DFT results

TiTaN (201) (Cmmm, #65) by DFT-r2SCAN → E_surf 2.2 J m-2
Sr3(BO3)2 (R-3c) by DFT-r2SCAN → atomic volume 13 A^3/atom; vs observed: volume 13.48 Å³/atom (diffraction)
TiRu3Si2 (P4/mmm, #123) by DFT-r2SCAN → elastic shear modulus 116 GPa, E-modulus 304 GPa
Zr5Al (Cmmm) by DFT-r2SCAN → ΔEf -0.2 eV/atom
TiSiO4 (F-43m, #216), interstitial nitrogen atom (N_i) by DFT-r2SCAN (remark: with one O atom pushed out of its site) → change in cell volume induced by one extra nitrogen atom -17.2 Å^3
LiNbO3-type PbZnO3 by r2SCAN+rVV10 → calculated density 8.81 g cm⁻³, energy relative to competing phases 1 meV per atom, crystal binding energy relative to isolated atoms 3.95 eV/atom
Co4RuAl (C2/m), (11-2) surface by DFT-r2SCAN → work function 4.8 eV
Cs12Ir3VF28 (Immm, #71) by DFT-r2SCAN (remark: the magnetic order is undecided) → largest atom-resolved magnetic moment 0.77 μ_B, saturation magnetization 0.05 T
ordered ZnSe0.2S0.8 (I-4m2, #119) by DFT-HSE06 → calculated smallest direct gap 3.05 eV
V3Zn (Pm-3n) by DFT-r2SCAN → compression modulus 133 GPa
ordered Sn0.5Ge0.5O2 (Cmmm, #65) by DFT-r2SCAN → calculated density 6.60 g cm⁻³, energy relative to competing phases 49 meV per atom, crystal binding energy relative to isolated atoms 4.84 eV/atom
Lu3Sb5O12 (111) (I-43m, #217) by DFT-r2SCAN (remark: may be polar) → E_surf 0.9 J m-2
AgPN2 (I-42d) by DFT-r2SCAN → atomic volume 11 A^3/atom
Ta6V3Ni3C2 (101) (Imm2, #44) by DFT-r2SCAN (remark: on the Ta side of (101), with the saddle 0.87 eV below the gas) → ΔE‡_diss from NH3(g) (r²SCAN) 0.00 eV
Zr7Ta8ReC16 (P-1, #2) by DFT-PBEsol → net magnetization 0.0 μB/atom
Fe7Ga (I4/mmm) by DFT-r2SCAN → elongation of the equilibrium crystal habit 1, ECS flatness 1.07, average surface energy of the equilibrium crystal shape 2.312 J m-2, E_f of a 5 nm nanoparticle 0.148 eV/atom, degree of sphericity of the equilibrium crystal habit 0.97
Y16TaMo15O48 (P-1) by r2SCAN+U → compression modulus 186 GPa
Ti2TaSi2 (P4/mbm) by DFT-r2SCAN → elastic shear modulus 117 GPa, E-modulus 287 GPa
UCo2 (Fd-3m, #227) by DFT-PBEsol → largest atom-resolved magnetic moment 0.68 μ_B, saturation magnetization 0.18 T, magnitude of the spin polarization at the Fermi level 30 %, lowest energy among non-FM spin configurations, referenced to FM 15 meV per magnetic atom
Na3SbTe3 (P213) by r2SCANh → ΔEf -0.8 eV/atom
Sc3SbS (C2/c, #15) by r2SCAN+rVV10 → atomic volume 22 A^3/atom
BaB2Se6 (Cmce, #64) by a fit to the RPA's screening (on r2SCAN's bands) → range-separation parameter of the model dielectric function 1.20 Å⁻¹
Ti2WGa (P4/mmm) by r2SCAN+rVV10 → atomic volume 16 A^3/atom
Mn2HfSe6 (P-3m1, #164) by r2SCAN+rVV10 → elongation of the equilibrium crystal habit 1, ECS flatness 3.67, percentage of total facet area from the dominant form in the equilibrium morphology 58 %, average surface energy of the equilibrium crystal shape 0.36 J m-2, E_f of a 5 nm nanoparticle -0.870 eV/atom, degree of sphericity of the equilibrium crystal habit 0.70
CaBi4O8 (P-1, #2) by DD-r2SCANH with spin-orbit coupling → energy by which the lowest direct gap exceeds the band gap with the DD-r2SCANH functional 0.12 eV
delafossite YCuO2 (R-3m, #166) by derived from HSE06, and from the study of self-trapping (r2SCAN+rVV10, with the carrier's self-interaction removed), with any spin-orbit correction → calculated energy gap, corrected for any spin-orbit coupling, minus the depth of the self-trapped hole (STH) state measured from the VBM 3.25 eV
BaZn11 (I41/amd) by DFT-r2SCAN → ΔEf -0.2 eV/atom
Ba2CaP2 (Ibam) by r2SCAN+rVV10 → atomic volume 33 A^3/atom
Rb2TeO3 (P-3, #147) by DFT-r2SCAN → energy of the self-trapped hole level above the valence band maximum 1.47 eV, energy gain upon hole self-trapping 0.608 eV
Ca24CrRu5O36 (P-3, #147) by DFT-r2SCAN → atomic volume 13 A^3/atom
Sr4BiRuV6O22 (P1, #1) by DFT-r2SCAN → elastic shear modulus 36 GPa, E-modulus 95 GPa
γ-Ag5Cd8 by r2SCAN+rVV10 → compression modulus 88 GPa